rhombohedral B4C by rev-vdW-DF2 -> calculated direct gap Eg^dir 1.57 eV; vs experimental value: band gap = 2.09 eV (boron carbide, exact stoichiometry not stated; later revised value)
hexagonal LuMnO3 in P63cm by r2SCAN+U -> total magnetic moment per atom 0.3 μB per atom
delafossite CuAlO2 in R-3m by BLYP -> lattice constant a 2.912 Å, unit-cell parameter c 17.208 Å; vs experimental value: a = 2.863, c = 16.979 Å (diffraction)
orthorhombic NaSc(SeO3)2 in Pnma, r²SCAN-relaxed geometry by G0W0@r2SCAN, plus r2SCAN's shift by spin-orbit coupling -> calculated band-gap energy 6.6 eV; vs experimental value: optical gap = 5.5 eV (298 K, UV-vis diffuse reflectance)
orthorhombic CsSc(SeO3)2 in Pnma, r²SCAN-relaxed geometry by G0W0@r2SCAN -> calculated direct gap Eg^dir 7.20 eV; vs experimental value: optical gap = 5.2 eV (298 K, UV-vis diffuse reflectance)
cubic Sr(NO3)2 in Pa-3 by revPBE+D3 -> ε_inf 2.49; vs experimental value: electronic permittivity = 2.46
orthorhombic Cs2HgSe2 in Pbam, geometry from r2SCAN plus rVV10 nonlocal correlation by HISS -> calculated direct gap Eg^dir 3.24 eV; vs experimental value: band gap = 2.9 eV (powder, diffuse reflectance)
monoclinic Ba3Sr2Ti5O15 in C2/m by PBE0 -> ε_inf 5.27
CeS in Fm-3m by B3LYP -> lattice constant a 5.881 Å; vs experimental value: a = 5.78 Å (NaCl type)
alpha-BiB3O6 in C2 by vdW-DF2 -> compression modulus 50 GPa; vs experimental value: bulk modulus = 38 GPa (high-pressure powder XRD)
rhombohedral VCl3 in R-3 by PET-OMat (a learned potential that was trained on PBE), at its own relaxed structure and not DFT's -> mean atomic volume 27 Å3/atom; vs experimental value: volume = 22.62 Å³/atom (diffraction)
orthorhombic SmCrO3 in Pnma by optB86b-vdW -> longitudinal acoustic velocity (vL) 6.54 km s⁻¹, transverse speed of sound 3.53 km s⁻¹, TD 521 K
tetragonal LaCoGe3 in I4mm by PBEsol -> formation energy from the elements -0.7 eV per atom
cubic Eu in Im-3m by rev-vdW-DF2 -> lattice constant a 4.275 Å
alpha-B6O by optB88-vdW -> formation energy from the elements -0.8 eV per atom
gray antimony (Sb) by LAK (remark: it relaxed far from the starting structure) -> C33 8.8 GPa, C44 9.1 GPa, C66 19.9 GPa; vs experimental value: C33 = 45 GPa (single crystal, 295 K), C44 = 39.5 GPa (295 K, quoted from Pace et al.), C66 = 34.2 GPa (single crystal, ultrasonic pulse echo)
rock-salt NaCl by r²SCAN -> static dielectric constant 6; vs experimental value: static permittivity = 5.9
RbBO2 in R-3c by BLYP -> mean atomic volume 18 Å3/atom; vs experimental value: volume = 16.12 Å³/atom (293 K, diffraction)
cubic CoSb3 in Im-3 by revPBE -> C33 173 GPa, C44 48.3 GPa, C66 48.3 GPa
rutile SnO2 by vdW-DF2 -> longitudinal acoustic velocity (vL) 6.32 km s⁻¹, transverse speed of sound 3.48 km s⁻¹, TD 476 K; vs experimental value: longitudinal speed of sound = 7.046 km/s (single crystal, Voigt-Reuss-Hill average of ultrasonic elastic constants), transverse speed of sound = 3.75 km/s (polycrystal, ultrasonic), Debye temperature = 554.8 K (rutile, 298 K, from elastic constants, Hill average of measured single-crystal constants)
Heusler Rh2MnGe in Fm-3m by LDA -> formation energy from the elements -0.3 eV per atom
triclinic Rb2In2(Te4O10)(TeO3)2 in P-1 by BLYP -> lattice constant a 5.949 Å, b-axis length 7.934 Å, unit-cell parameter c 11.528 Å, unit-cell parameter α 80.08 °, angle between the a and c axes 89.67 °, unit cell angle ∠(a, b) 72.16 °
triclinic WOF4 in P-1 by r²SCAN -> mean atomic volume 15 Å3/atom; vs experimental value: WOF4 (C2/m): volume = 14.86 Å³/atom (diffraction)
trigonal FeBr2 in P-3m1 by HSEsol (remark: in its own antiferromagnetic order) -> total magnetic moment per atom 0.0 μB per atom; vs experimental value: saturation moment per atom = 1.416 μB (in a saturating field, 4.2 K, magnetization above the metamagnetic transition at 3.15 T)
tetragonal PbTiO3 in P4mm by rev-vdW-DF2 -> mean atomic volume 13 Å3/atom; vs experimental value: volume = 12.68 Å³/atom (298 K, diffraction)
chalcopyrite AgInSe2 in I-42d by PBE -> formation energy from the elements -0.4 eV per atom; vs experimental value: formation enthalpy = -241.8 kJ/mol
MgZn2-type HfMn2 by B3LYP -> spin magnetic moment of Hf 0.32 μB, spin magnetic moment of Mn 3.88 μB
CsSCN in Pnma by PBE0 -> mean atomic volume 28 Å3/atom; vs experimental value: volume = 26.31 Å³/atom (diffraction)
orthorhombic CsErZnSe3 in Cmcm by PBE (remark: 4f levels left out) -> calculated direct gap Eg^dir 2.15 eV; vs experimental value: optical gap = 2.56 eV (for the face normal to the 10.9 Å axis, at an unstated temperature, by optical absorption, on a single crystal)
Pb in Fm-3m by r2SCAN+rVV10 -> isotropic shear modulus 11.7 GPa, isotropic Young's modulus 32.5 GPa, isotropic Poisson's ratio 0.387, C11 55.2 GPa, C12 44.1 GPa, C13 44.1 GPa; vs experimental value: shear modulus = 5.4 GPa (polycrystal, rolled), Young's modulus = 16 GPa (thin rod), Poisson's ratio = 0.42 (approximate value), C11 = 49.5 GPa (single crystal), C12 = 41 GPa (single crystal, 298 K)
orthorhombic Cr3C2 by revPBE -> compression modulus 309 GPa; vs experimental value: bulk modulus = 292 GPa (powder, synchrotron XRD in a diamond anvil cell to 44.5 GPa)
B1 RbF by RPBE (remark: of the electrons alone, at long wavelengths) -> refractive index n 1.40, birefringence Δn 0.000; vs experimental value: refractive index = 1.396 (at 589 nm, 298 K)